Computed values

HfZrSe4 [I-4m2, no. 119], uniaxial [001] strain of +1.5%
functional: PBEsol
atomic volume: 26 Å3/atom

AgAlS2 [P3m1], +2% uniaxial strain along [1-100]
functional: PBEsol
strain-induced change in total energy: 2.245 meV atom⁻¹
uniaxial stress (tension positive): 1.974 GPa

NbMo3S8 [P-6m2, no. 187]
functional: rSCAN
remark: doubtful
density of states N(E) averaged over approximately EF ± 0.4 eV: 0.181 states/eV per atom

NbCl4 (niobium tetrachloride) [C2/m, no. 12], 1 GPa
functional: optB88-vdW
atomic volume: 23 Å3/atom
experiment: NbCl4 (C2/m) at ambient pressure: volume = 24.57 Å³/atom (diffraction)

HfCrN2 [P-6m2]
functional: LDA
remark: doubtful
avg. Fermi velocity vF: 2.825 10⁵ m/s

Au2PdAg [F-43m]
functional: PBE
softest optical mode frequency at q = 0 (negative if unstable): 96.06 cm^-1

TiF (titanium monofluoride) [P63/mmc, no. 194], 10 GPa
functional: PBEsol
remark: doubtful: it includes the strain energy of another functional's geometry
enthalpy relative to the P42/mmc phase: 72.59 meV atom⁻¹

wolframite-type MgWO4 [P2/c], -0.8% biaxial strain in the (100) plane
functional: PBEsol
atomic volume: 11 Å3/atom
experiment: unstrained MgWO4 (P2/c): volume = 10.98 Å³/atom (diffraction)

HfVS4, freestanding sheet, under an in-plane biaxial strain of +1%
functional: PBEsol
avg. NN distance rNN: 2.413 angstrom
thickness t measured between outermost atomic centres: 2.938 angstrom
shortest S nearest-neighbour distance: 2.392 angstrom
longest S–neighbour distance in the first coordination sphere: 2.516 angstrom

CoAl6 [I4/mmm, no. 139]
functional: LDA (VWN)
density of states N(E) averaged over approximately EF ± 0.2 eV: 0.433 states/eV per atom

W5Nb [Cmmm]
functional: MACE-MPA-0 (machine-learned potential)
E_form: 0.0 eV per atom

CuAl2-type Zr2Ni
functional: r2SCAN
a-axis length: 6.469 angstrom
cell length c: 5.244 angstrom
density: 7.298 g/cm³
avg. NN distance rNN: 2.708 angstrom
experiment: a = 6.483, c = 5.267 Å (CuAl2 (C16) type, 298 K), density = 7.234 g/cm³ (single crystal, 293 K)

Sn2SbNbO6 [Amm2]
functional: PBE0
computed E_gap: 2.6 eV

W4Mo3 [Fmmm], +1% biaxial strain in the (001) plane, other dimensions held
functional: PET-OMat-S (machine-learned potential)
strain-induced change in total energy: 6.187 meV atom⁻¹
direction-averaged in-plane stress σip (positive for tension): 6.013 GPa

antiperovskite CdCNi3 [Pm-3m, no. 221]
functional: PBE
E_form: 0.0 eV per atom

V3Fe3Co2 [P-4m2, no. 115], (001)-plane biaxial strain: +0.5%
functional: PBEsol
atomic volume: 11 Å3/atom

γ-dicalcium silicate, (001) plane strained biaxially by -4.5%, remaining dimensions unchanged
functional: HSE06@PBE
computed minimum direct band gap: 6.472 eV

bcc indium
functional: r2SCAN
density of states N(E) averaged over approximately EF ± 0.2 eV: 0.455 states/eV per atom
C11: 37.88 GPa
C12: 45.08 GPa
C44: 6.11 GPa

MoNBr [Cmmm, no. 65], 6 GPa
functional: HSE06
computed E_gap: 0.0 eV

Si2GeSn [P3m1, no. 156], (11-20)-plane biaxial strain: +1.6%
functional: PBEsol
atomic volume: 24 Å3/atom

wurtzite AlN [P63mc], +1.6% biaxial strain in the (10-10) plane
functional: LDA
computed minimum direct band gap: 4.043 eV
experiment: unstrained AlN (wurtzite, P63mc): band gap = 6.2 eV (300 K, direct)

TiN (titanium nitride)
functional: PW91
electronic DOS g(EF): 0.428 states/eV per atom

NaLiBa2Pd2H6 [P-3m1, no. 164]
functional: PBE
atomic volume: 15 Å3/atom

Pb5SeTe4 [R-3m, no. 166], uniaxial [11-20] strain of -1.5%
functional: LAK
remark: doubtful
direction-averaged hole mass mh (harmonic mean): 0.119 mₑ

ZrO2 (zirconia) [P42/nmc, no. 137]
functional: HSE06@PBE
computed minimum direct band gap: 6.192 eV
experiment: ZrO2 (tetragonal, P42/nmc): smallest direct gap = 5.87 eV (film, nanostructure, 5 nm layers in Al2O3 nanolaminate, Al2O3 absorption subtracted, optical transmission and reflection)

Zn2SSe [P3m1, no. 156], (0001)-plane biaxial strain: -0.5%
functional: PBE
softest optical mode frequency at q = 0 (negative if unstable): 60.66 cm^-1
mean high-frequency relative permittivity: 6.501
static refractive index n(0) averaged over directions: 2.550

Ge3Si3N8 [Pm, no. 6], uniaxial [100] strain of +1.5%
functional: PBEsol
a-axis length: 7.940 angstrom
b lattice parameter: 2.991 angstrom
cell length c: 7.839 angstrom
density: 4.286 g/cm³
avg. NN distance rNN: 1.773 angstrom
shortest N nearest-neighbour distance: 1.737 angstrom

SnSiGe2 [P3m1, no. 156], (0001) plane strained biaxially by +3%, remaining dimensions unchanged
functional: GFN1-xTB (tight binding)
strain-induced change in total energy: 19.11 meV atom⁻¹
direction-averaged in-plane stress σip (positive for tension): 3.654 GPa

WSn2 [P6222, no. 180]
functional: LAK
computed minimum direct band gap: 0.687 eV

A-type yttrium oxide [P-3m1, no. 164], (11-20) plane strained biaxially by +3%, remaining dimensions unchanged
functional: PBE0@PBE
computed minimum direct band gap: 6.628 eV
experiment: unstrained Y2O3 (Ia-3): band gap = 5.6 eV (approximate value)

WO3 (tungsten trioxide) [P4/nmm, no. 129]
functional: PBEsol
remark: doubtful
energy per atom referenced to the Pm-3m structure: -17.02 meV atom⁻¹

LuGaAl2O6 [R3, no. 146]
functional: PBE
average electron effective mass: 0.36 mₑ